First-principles data

When CaLu2O4 in Pnma (temperature: 300, grain: 20) is calculated with Boltzmann equation in PET-MAD, on a structure that the potential relaxed and DFT didn't, the share of the lattice thermal conductivity that is tunnelling between modes at 300 K by the Boltzmann equation in a learned potential is 15.00 %, the share of the heat-carrying phonons' scattering that is by four-phonon collisions at 300 K by the Boltzmann equation in a learned potential is 11.0 %, the free path beyond which half of the heat is carried at 300 K by the Boltzmann equation in a learned potential is 10.4 nm, the lattice thermal conductivity along a at 300 K by the Boltzmann equation in a learned potential is 1.73 W/(m K), the lattice thermal conductivity along b at 300 K by the Boltzmann equation in a learned potential is 5.51 W/(m K) and the lattice thermal conductivity along c at 300 K by the Boltzmann equation in a learned potential is 2.02 W/(m K).
We ran Boltzmann equation in PET-MAD, on a structure that the potential relaxed and DFT didn't on Sc3AlO6 in R-3 (temperature: 300) and found that its share of the lattice thermal conductivity that is tunnelling between modes at 300 K by the Boltzmann equation in a learned potential is 4.99 %, its share of the heat-carrying phonons' scattering that is by four-phonon collisions at 300 K by the Boltzmann equation in a learned potential is 2.7 %, its free path beyond which half of the heat is carried at 300 K by the Boltzmann equation in a learned potential is 51.0 nm, its lattice thermal conductivity along a at 300 K by the Boltzmann equation in a learned potential is 16.65 W/(m K), its lattice thermal conductivity along b at 300 K by the Boltzmann equation in a learned potential is 16.65 W/(m K) and its lattice thermal conductivity along c at 300 K by the Boltzmann equation in a learned potential is 14.77 W/(m K).
We ran Boltzmann equation in PET-MAD, on a structure that the potential relaxed and DFT didn't on carlfriesite (CaTe3O8) (temperature: 300) and found that its share of the lattice thermal conductivity that is tunnelling between modes at 300 K by the Boltzmann equation in a learned potential is 9.33 %, its share of the heat-carrying phonons' scattering that is by four-phonon collisions at 300 K by the Boltzmann equation in a learned potential is 4.0 %, its free path beyond which half of the heat is carried at 300 K by the Boltzmann equation in a learned potential is 29.3 nm, its lattice thermal conductivity along a at 300 K by the Boltzmann equation in a learned potential is 3.84 W/(m K), its lattice thermal conductivity along b at 300 K by the Boltzmann equation in a learned potential is 2.68 W/(m K) and its lattice thermal conductivity along c at 300 K by the Boltzmann equation in a learned potential is 4.85 W/(m K).
We ran Boltzmann equation in PET-MAD, on a structure that the potential relaxed and DFT didn't on ZnAl2Te4 (zinc aluminum telluride) in I-4 (temperature: 300, grain: 20) and found that its share of the lattice thermal conductivity that is tunnelling between modes at 300 K by the Boltzmann equation in a learned potential is 1.00 %, its share of the heat-carrying phonons' scattering that is by four-phonon collisions at 300 K by the Boltzmann equation in a learned potential is 7.0 %, its free path beyond which half of the heat is carried at 300 K by the Boltzmann equation in a learned potential is 109.3 nm, its lattice thermal conductivity along a at 300 K by the Boltzmann equation in a learned potential is 6.47 W/(m K), its lattice thermal conductivity along b at 300 K by the Boltzmann equation in a learned potential is 6.47 W/(m K) and its lattice thermal conductivity along c at 300 K by the Boltzmann equation in a learned potential is 7.12 W/(m K).
When Mg3TeO6 (magnesium orthotellurate) in R-3 (temperature: 300) is calculated with Boltzmann equation in PET-MAD, on a structure that the potential relaxed and DFT didn't, the share of the lattice thermal conductivity that is tunnelling between modes at 300 K by the Boltzmann equation in a learned potential is 7.72 %, the share of the heat-carrying phonons' scattering that is by four-phonon collisions at 300 K by the Boltzmann equation in a learned potential is 5.0 %, the free path beyond which half of the heat is carried at 300 K by the Boltzmann equation in a learned potential is 37.3 nm, the lattice thermal conductivity along a at 300 K by the Boltzmann equation in a learned potential is 8.21 W/(m K), the lattice thermal conductivity along b at 300 K by the Boltzmann equation in a learned potential is 8.21 W/(m K) and the lattice thermal conductivity along c at 300 K by the Boltzmann equation in a learned potential is 7.26 W/(m K).
When Ga2BeO4 in Pnma (temperature: 300) is calculated with Boltzmann equation in PET-OMat, on a structure that the potential relaxed and DFT didn't, the share of the lattice thermal conductivity that is tunnelling between modes at 300 K by the Boltzmann equation in a learned potential is 6.00 %, the share of the heat-carrying phonons' scattering that is by four-phonon collisions at 300 K by the Boltzmann equation in a learned potential is 7.0 %, the free path beyond which half of the heat is carried at 300 K by the Boltzmann equation in a learned potential is 37.1 nm, the lattice thermal conductivity along a at 300 K by the Boltzmann equation in a learned potential is 5.39 W/(m K), the lattice thermal conductivity along b at 300 K by the Boltzmann equation in a learned potential is 8.34 W/(m K) and the lattice thermal conductivity along c at 300 K by the Boltzmann equation in a learned potential is 10.27 W/(m K).
We ran Boltzmann equation in PET-MAD, on a structure that the potential relaxed and DFT didn't on CuZnAlTe3 in Cm (temperature: 300) and found that its share of the lattice thermal conductivity that is tunnelling between modes at 300 K by the Boltzmann equation in a learned potential is 0.52 %, its share of the heat-carrying phonons' scattering that is by four-phonon collisions at 300 K by the Boltzmann equation in a learned potential is 15.6 %, its free path beyond which half of the heat is carried at 300 K by the Boltzmann equation in a learned potential is 160.8 nm, its lattice thermal conductivity along a at 300 K by the Boltzmann equation in a learned potential is 10.37 W/(m K), its lattice thermal conductivity along b at 300 K by the Boltzmann equation in a learned potential is 11.00 W/(m K) and its lattice thermal conductivity along c at 300 K by the Boltzmann equation in a learned potential is 10.13 W/(m K).
We ran Boltzmann equation in PET-OMat, on a structure that the potential relaxed and DFT didn't on La2O2S (lanthanum oxysulfide) in P-3m1 (temperature: 300) and found that its share of the lattice thermal conductivity that is tunnelling between modes at 300 K by the Boltzmann equation in a learned potential is 1.40 %, its share of the heat-carrying phonons' scattering that is by four-phonon collisions at 300 K by the Boltzmann equation in a learned potential is 4.7 %, its free path beyond which half of the heat is carried at 300 K by the Boltzmann equation in a learned potential is 61.0 nm, its lattice thermal conductivity along a at 300 K by the Boltzmann equation in a learned potential is 9.32 W/(m K), its lattice thermal conductivity along b at 300 K by the Boltzmann equation in a learned potential is 9.32 W/(m K) and its lattice thermal conductivity along c at 300 K by the Boltzmann equation in a learned potential is 6.96 W/(m K). In experiments on it, the thermal conductivity is 0.05 W/(cm K) (hexagonal, single crystal).
We ran Boltzmann equation in PET-MAD, on a structure that the potential relaxed and DFT didn't on MgSiP2 (magnesium silicon phosphide) in I-42d (temperature: 300) and found that its share of the lattice thermal conductivity that is tunnelling between modes at 300 K by the Boltzmann equation in a learned potential is 0.94 %, its share of the heat-carrying phonons' scattering that is by four-phonon collisions at 300 K by the Boltzmann equation in a learned potential is 6.7 %, its free path beyond which half of the heat is carried at 300 K by the Boltzmann equation in a learned potential is 198.0 nm, its lattice thermal conductivity along a at 300 K by the Boltzmann equation in a learned potential is 29.82 W/(m K), its lattice thermal conductivity along b at 300 K by the Boltzmann equation in a learned potential is 29.82 W/(m K) and its lattice thermal conductivity along c at 300 K by the Boltzmann equation in a learned potential is 28.55 W/(m K).
When ordered Mg0.5Zn0.5Te0.5Se0.5 in R3m (temperature: 300) is calculated with Boltzmann equation in PET-MAD, on a structure that the potential relaxed and DFT didn't, the share of the lattice thermal conductivity that is tunnelling between modes at 300 K by the Boltzmann equation in a learned potential is 0.68 %, the share of the heat-carrying phonons' scattering that is by four-phonon collisions at 300 K by the Boltzmann equation in a learned potential is 15.7 %, the free path beyond which half of the heat is carried at 300 K by the Boltzmann equation in a learned potential is 127.6 nm, the lattice thermal conductivity along a at 300 K by the Boltzmann equation in a learned potential is 16.51 W/(m K), the lattice thermal conductivity along b at 300 K by the Boltzmann equation in a learned potential is 16.51 W/(m K) and the lattice thermal conductivity along c at 300 K by the Boltzmann equation in a learned potential is 13.42 W/(m K).
When Zn2BaSb2 in Pnma (temperature: 300) is calculated with Boltzmann equation in PET-MAD, on a structure that the potential relaxed and DFT didn't, the share of the lattice thermal conductivity that is tunnelling between modes at 300 K by the Boltzmann equation in a learned potential is 14.27 %, the share of the heat-carrying phonons' scattering that is by four-phonon collisions at 300 K by the Boltzmann equation in a learned potential is 11.0 %, the free path beyond which half of the heat is carried at 300 K by the Boltzmann equation in a learned potential is 10.9 nm, the lattice thermal conductivity along a at 300 K by the Boltzmann equation in a learned potential is 0.85 W/(m K), the lattice thermal conductivity along b at 300 K by the Boltzmann equation in a learned potential is 1.59 W/(m K) and the lattice thermal conductivity along c at 300 K by the Boltzmann equation in a learned potential is 0.89 W/(m K). When it is measured, the thermal conductivity is 1.6 W/(m K) (295 K, less the electrons' part, room-temperature lattice thermal conductivity).
We ran Boltzmann equation in PET-MAD, on a structure that the potential relaxed and DFT didn't on kesterite SnZnAg2Te4 (temperature: 300) and found that its share of the lattice thermal conductivity that is tunnelling between modes at 300 K by the Boltzmann equation in a learned potential is 3.95 %, its share of the heat-carrying phonons' scattering that is by four-phonon collisions at 300 K by the Boltzmann equation in a learned potential is 21.2 %, its free path beyond which half of the heat is carried at 300 K by the Boltzmann equation in a learned potential is 97.3 nm, its lattice thermal conductivity along a at 300 K by the Boltzmann equation in a learned potential is 1.99 W/(m K), its lattice thermal conductivity along b at 300 K by the Boltzmann equation in a learned potential is 1.99 W/(m K) and its lattice thermal conductivity along c at 300 K by the Boltzmann equation in a learned potential is 1.83 W/(m K).
We ran Boltzmann equation in PET-MAD, on a structure that the potential relaxed and DFT didn't on SnHgCu2SeS3 in Cm (temperature: 300) and found that its share of the lattice thermal conductivity that is tunnelling between modes at 300 K by the Boltzmann equation in a learned potential is 5.77 %, its share of the heat-carrying phonons' scattering that is by four-phonon collisions at 300 K by the Boltzmann equation in a learned potential is 24.8 %, its free path beyond which half of the heat is carried at 300 K by the Boltzmann equation in a learned potential is 46.5 nm, its lattice thermal conductivity along a at 300 K by the Boltzmann equation in a learned potential is 1.76 W/(m K), its lattice thermal conductivity along b at 300 K by the Boltzmann equation in a learned potential is 1.76 W/(m K) and its lattice thermal conductivity along c at 300 K by the Boltzmann equation in a learned potential is 1.48 W/(m K).
We ran Boltzmann equation in PET-MAD, on a structure that the potential relaxed and DFT didn't on xenotime-type scandium arsenate (temperature: 300) and found that its share of the lattice thermal conductivity that is tunnelling between modes at 300 K by the Boltzmann equation in a learned potential is 4.69 %, its share of the heat-carrying phonons' scattering that is by four-phonon collisions at 300 K by the Boltzmann equation in a learned potential is 7.0 %, its free path beyond which half of the heat is carried at 300 K by the Boltzmann equation in a learned potential is 27.0 nm, its lattice thermal conductivity along a at 300 K by the Boltzmann equation in a learned potential is 9.30 W/(m K), its lattice thermal conductivity along b at 300 K by the Boltzmann equation in a learned potential is 9.30 W/(m K) and its lattice thermal conductivity along c at 300 K by the Boltzmann equation in a learned potential is 13.29 W/(m K).
We ran Boltzmann equation in PET-MAD, on a structure that the potential relaxed and DFT didn't on BiO2 (bismuth tetroxide) in C2/c (temperature: 300) and found that its share of the lattice thermal conductivity that is tunnelling between modes at 300 K by the Boltzmann equation in a learned potential is 6.00 %, its share of the heat-carrying phonons' scattering that is by four-phonon collisions at 300 K by the Boltzmann equation in a learned potential is 7.9 %, its free path beyond which half of the heat is carried at 300 K by the Boltzmann equation in a learned potential is 16.2 nm, its lattice thermal conductivity along a at 300 K by the Boltzmann equation in a learned potential is 5.03 W/(m K), its lattice thermal conductivity along b at 300 K by the Boltzmann equation in a learned potential is 4.02 W/(m K) and its lattice thermal conductivity along c at 300 K by the Boltzmann equation in a learned potential is 5.20 W/(m K).
When ordered Mg0.25Cd0.25Zn0.5S in I-42m (temperature: 300, grain: 20) is calculated with Boltzmann equation in PET-MAD, on a structure that the potential relaxed and DFT didn't, the share of the lattice thermal conductivity that is tunnelling between modes at 300 K by the Boltzmann equation in a learned potential is 0.96 %, the share of the heat-carrying phonons' scattering that is by four-phonon collisions at 300 K by the Boltzmann equation in a learned potential is 11.5 %, the free path beyond which half of the heat is carried at 300 K by the Boltzmann equation in a learned potential is 211.2 nm, the lattice thermal conductivity along a at 300 K by the Boltzmann equation in a learned potential is 11.79 W/(m K), the lattice thermal conductivity along b at 300 K by the Boltzmann equation in a learned potential is 11.79 W/(m K) and the lattice thermal conductivity along c at 300 K by the Boltzmann equation in a learned potential is 10.54 W/(m K).
When Al2Mg2CaN4 in P1 (temperature: 300, grain: 20) is calculated with Boltzmann equation in PET-MAD, on a structure that the potential relaxed and DFT didn't, the share of the lattice thermal conductivity that is tunnelling between modes at 300 K by the Boltzmann equation in a learned potential is 11.08 %, the share of the heat-carrying phonons' scattering that is by four-phonon collisions at 300 K by the Boltzmann equation in a learned potential is 12.3 %, the free path beyond which half of the heat is carried at 300 K by the Boltzmann equation in a learned potential is 21.0 nm, the lattice thermal conductivity along a at 300 K by the Boltzmann equation in a learned potential is 4.54 W/(m K), the lattice thermal conductivity along b at 300 K by the Boltzmann equation in a learned potential is 5.71 W/(m K) and the lattice thermal conductivity along c at 300 K by the Boltzmann equation in a learned potential is 5.13 W/(m K).
We ran Boltzmann equation in PET-MAD, on a structure that the potential relaxed and DFT didn't on ordered In0.5Al0.5Sb in P-4m2 (temperature: 300) and found that its share of the lattice thermal conductivity that is tunnelling between modes at 300 K by the Boltzmann equation in a learned potential is 0.24 %, its share of the heat-carrying phonons' scattering that is by four-phonon collisions at 300 K by the Boltzmann equation in a learned potential is 20.7 %, its free path beyond which half of the heat is carried at 300 K by the Boltzmann equation in a learned potential is 294.6 nm, its lattice thermal conductivity along a at 300 K by the Boltzmann equation in a learned potential is 14.40 W/(m K), its lattice thermal conductivity along b at 300 K by the Boltzmann equation in a learned potential is 14.40 W/(m K) and its lattice thermal conductivity along c at 300 K by the Boltzmann equation in a learned potential is 12.44 W/(m K).
When CuGaTe2 in I-42d (temperature: 300) is calculated with Boltzmann equation in PET-MAD, on a structure that the potential relaxed and DFT didn't, the share of the lattice thermal conductivity that is tunnelling between modes at 300 K by the Boltzmann equation in a learned potential is 1.13 %, the share of the heat-carrying phonons' scattering that is by four-phonon collisions at 300 K by the Boltzmann equation in a learned potential is 15.8 %, the free path beyond which half of the heat is carried at 300 K by the Boltzmann equation in a learned potential is 190.8 nm, the lattice thermal conductivity along a at 300 K by the Boltzmann equation in a learned potential is 12.17 W/(m K), the lattice thermal conductivity along b at 300 K by the Boltzmann equation in a learned potential is 12.17 W/(m K) and the lattice thermal conductivity along c at 300 K by the Boltzmann equation in a learned potential is 12.14 W/(m K). In experiments on CuGaTe2 (I-42d), the thermal conductivity is 5.5 W/(m K) (polycrystal, 97% dense, 300 K, absolute steady-state method) and the thermal conductivity is 7.4 W/(m K) (300 K).
We ran Boltzmann equation in PET-MAD, on a structure that the potential relaxed and DFT didn't on MgHgSe2 in P-4m2 (temperature: 300) and found that its share of the lattice thermal conductivity that is tunnelling between modes at 300 K by the Boltzmann equation in a learned potential is 6.00 %, its share of the heat-carrying phonons' scattering that is by four-phonon collisions at 300 K by the Boltzmann equation in a learned potential is 33.0 %, its free path beyond which half of the heat is carried at 300 K by the Boltzmann equation in a learned potential is 8.2 nm, its lattice thermal conductivity along a at 300 K by the Boltzmann equation in a learned potential is 1.67 W/(m K), its lattice thermal conductivity along b at 300 K by the Boltzmann equation in a learned potential is 1.67 W/(m K) and its lattice thermal conductivity along c at 300 K by the Boltzmann equation in a learned potential is 0.95 W/(m K).
When Ga2O3 in C2/m (temperature: 300) is calculated with Boltzmann equation in PET-MAD, on a structure that the potential relaxed and DFT didn't, the share of the lattice thermal conductivity that is tunnelling between modes at 300 K by the Boltzmann equation in a learned potential is 1.86 %, the share of the heat-carrying phonons' scattering that is by four-phonon collisions at 300 K by the Boltzmann equation in a learned potential is 5.0 %, the free path beyond which half of the heat is carried at 300 K by the Boltzmann equation in a learned potential is 61.5 nm, the lattice thermal conductivity along a at 300 K by the Boltzmann equation in a learned potential is 12.38 W/(m K), the lattice thermal conductivity along b at 300 K by the Boltzmann equation in a learned potential is 21.13 W/(m K) and the lattice thermal conductivity along c at 300 K by the Boltzmann equation in a learned potential is 16.51 W/(m K). In the lab, Ga2O3 (β, C2/m) shows a thermal conductivity of 0.2 W/(cm K) and a thermal conductivity of 21 W/(m K).
When SnPN3 in P21 (temperature: 300) is calculated with Boltzmann equation in PET-MAD, on a structure that the potential relaxed and DFT didn't, the share of the lattice thermal conductivity that is tunnelling between modes at 300 K by the Boltzmann equation in a learned potential is 0.91 %, the share of the heat-carrying phonons' scattering that is by four-phonon collisions at 300 K by the Boltzmann equation in a learned potential is 7.5 %, the free path beyond which half of the heat is carried at 300 K by the Boltzmann equation in a learned potential is 169.2 nm, the lattice thermal conductivity along a at 300 K by the Boltzmann equation in a learned potential is 8.86 W/(m K), the lattice thermal conductivity along b at 300 K by the Boltzmann equation in a learned potential is 13.85 W/(m K) and the lattice thermal conductivity along c at 300 K by the Boltzmann equation in a learned potential is 9.63 W/(m K).
When SnIn4S4 in Pa-3 (temperature: 300) is calculated with Boltzmann equation in PET-MAD, on a structure that the potential relaxed and DFT didn't, the share of the lattice thermal conductivity that is tunnelling between modes at 300 K by the Boltzmann equation in a learned potential is 4.95 %, the share of the heat-carrying phonons' scattering that is by four-phonon collisions at 300 K by the Boltzmann equation in a learned potential is 7.7 %, the free path beyond which half of the heat is carried at 300 K by the Boltzmann equation in a learned potential is 225.0 nm, the lattice thermal conductivity along a at 300 K by the Boltzmann equation in a learned potential is 3.30 W/(m K), the lattice thermal conductivity along b at 300 K by the Boltzmann equation in a learned potential is 3.30 W/(m K) and the lattice thermal conductivity along c at 300 K by the Boltzmann equation in a learned potential is 3.30 W/(m K).
We ran Boltzmann equation in PET-OMat, on a structure that the potential relaxed and DFT didn't on ZnBaGe3O8 in R-3m (temperature: 300) and found that its share of the lattice thermal conductivity that is tunnelling between modes at 300 K by the Boltzmann equation in a learned potential is 11.79 %, its share of the heat-carrying phonons' scattering that is by four-phonon collisions at 300 K by the Boltzmann equation in a learned potential is 3.7 %, its free path beyond which half of the heat is carried at 300 K by the Boltzmann equation in a learned potential is 9.7 nm, its lattice thermal conductivity along a at 300 K by the Boltzmann equation in a learned potential is 4.11 W/(m K), its lattice thermal conductivity along b at 300 K by the Boltzmann equation in a learned potential is 4.11 W/(m K) and its lattice thermal conductivity along c at 300 K by the Boltzmann equation in a learned potential is 2.32 W/(m K).
We ran Boltzmann equation in PET-MAD, on a structure that the potential relaxed and DFT didn't on InScS3 in I41/amd (temperature: 300) and found that its share of the lattice thermal conductivity that is tunnelling between modes at 300 K by the Boltzmann equation in a learned potential is 8.70 %, its share of the heat-carrying phonons' scattering that is by four-phonon collisions at 300 K by the Boltzmann equation in a learned potential is 7.1 %, its free path beyond which half of the heat is carried at 300 K by the Boltzmann equation in a learned potential is 119.3 nm, its lattice thermal conductivity along a at 300 K by the Boltzmann equation in a learned potential is 3.82 W/(m K), its lattice thermal conductivity along b at 300 K by the Boltzmann equation in a learned potential is 3.82 W/(m K) and its lattice thermal conductivity along c at 300 K by the Boltzmann equation in a learned potential is 3.50 W/(m K).
When ZnGeN2 in I-42d (temperature: 300) is calculated with Boltzmann equation in PET-MAD, on a structure that the potential relaxed and DFT didn't, the share of the lattice thermal conductivity that is tunnelling between modes at 300 K by the Boltzmann equation in a learned potential is 0.56 %, the share of the heat-carrying phonons' scattering that is by four-phonon collisions at 300 K by the Boltzmann equation in a learned potential is 3.1 %, the free path beyond which half of the heat is carried at 300 K by the Boltzmann equation in a learned potential is 308.0 nm, the lattice thermal conductivity along a at 300 K by the Boltzmann equation in a learned potential is 62.84 W/(m K), the lattice thermal conductivity along b at 300 K by the Boltzmann equation in a learned potential is 62.84 W/(m K) and the lattice thermal conductivity along c at 300 K by the Boltzmann equation in a learned potential is 67.41 W/(m K).
We ran Boltzmann equation in PET-MAD, on a structure that the potential relaxed and DFT didn't on LuNbO4 (lutetium niobate) in C2/c (temperature: 300) and found that its share of the lattice thermal conductivity that is tunnelling between modes at 300 K by the Boltzmann equation in a learned potential is 7.88 %, its share of the heat-carrying phonons' scattering that is by four-phonon collisions at 300 K by the Boltzmann equation in a learned potential is 4.7 %, its free path beyond which half of the heat is carried at 300 K by the Boltzmann equation in a learned potential is 20.6 nm, its lattice thermal conductivity along a at 300 K by the Boltzmann equation in a learned potential is 5.55 W/(m K), its lattice thermal conductivity along b at 300 K by the Boltzmann equation in a learned potential is 3.70 W/(m K) and its lattice thermal conductivity along c at 300 K by the Boltzmann equation in a learned potential is 5.39 W/(m K).
We ran Boltzmann equation in PET-MAD, on a structure that the potential relaxed and DFT didn't on CdTe in F-43m (temperature: 300) and found that its share of the lattice thermal conductivity that is tunnelling between modes at 300 K by the Boltzmann equation in a learned potential is 2.00 %, its share of the heat-carrying phonons' scattering that is by four-phonon collisions at 300 K by the Boltzmann equation in a learned potential is 37.0 %, its free path beyond which half of the heat is carried at 300 K by the Boltzmann equation in a learned potential is 174.1 nm, its lattice thermal conductivity along a at 300 K by the Boltzmann equation in a learned potential is 5.61 W/(m K), its lattice thermal conductivity along b at 300 K by the Boltzmann equation in a learned potential is 5.61 W/(m K) and its lattice thermal conductivity along c at 300 K by the Boltzmann equation in a learned potential is 5.61 W/(m K). When it is measured, the thermal conductivity is 0.06 W/(cm K) (298 K, approximate value) and the thermal conductivity is 5.9 W/(m K) (300 K).
We ran Boltzmann equation in PET-MAD, on a structure that the potential relaxed and DFT didn't on CaY2Te4 in P2/m (temperature: 300) and found that its share of the lattice thermal conductivity that is tunnelling between modes at 300 K by the Boltzmann equation in a learned potential is 3.79 %, its share of the heat-carrying phonons' scattering that is by four-phonon collisions at 300 K by the Boltzmann equation in a learned potential is 8.0 %, its free path beyond which half of the heat is carried at 300 K by the Boltzmann equation in a learned potential is 19.6 nm, its lattice thermal conductivity along a at 300 K by the Boltzmann equation in a learned potential is 2.84 W/(m K), its lattice thermal conductivity along b at 300 K by the Boltzmann equation in a learned potential is 3.51 W/(m K) and its lattice thermal conductivity along c at 300 K by the Boltzmann equation in a learned potential is 2.05 W/(m K).
We ran Boltzmann equation in PET-MAD, on a structure that the potential relaxed and DFT didn't on NaGeTe2 in P-1 (temperature: 300) and found that its share of the lattice thermal conductivity that is tunnelling between modes at 300 K by the Boltzmann equation in a learned potential is 13.35 %, its share of the heat-carrying phonons' scattering that is by four-phonon collisions at 300 K by the Boltzmann equation in a learned potential is 13.9 %, its free path beyond which half of the heat is carried at 300 K by the Boltzmann equation in a learned potential is 17.1 nm, its lattice thermal conductivity along a at 300 K by the Boltzmann equation in a learned potential is 0.51 W/(m K), its lattice thermal conductivity along b at 300 K by the Boltzmann equation in a learned potential is 0.65 W/(m K) and its lattice thermal conductivity along c at 300 K by the Boltzmann equation in a learned potential is 0.90 W/(m K).
When ordered CdGe0.5Si0.5P2 in I-4 (temperature: 300) is calculated with Boltzmann equation in PET-MAD, on a structure that the potential relaxed and DFT didn't, the share of the lattice thermal conductivity that is tunnelling between modes at 300 K by the Boltzmann equation in a learned potential is 1.00 %, the share of the heat-carrying phonons' scattering that is by four-phonon collisions at 300 K by the Boltzmann equation in a learned potential is 7.0 %, the free path beyond which half of the heat is carried at 300 K by the Boltzmann equation in a learned potential is 367.3 nm, the lattice thermal conductivity along a at 300 K by the Boltzmann equation in a learned potential is 11.27 W/(m K), the lattice thermal conductivity along b at 300 K by the Boltzmann equation in a learned potential is 11.27 W/(m K) and the lattice thermal conductivity along c at 300 K by the Boltzmann equation in a learned potential is 11.31 W/(m K).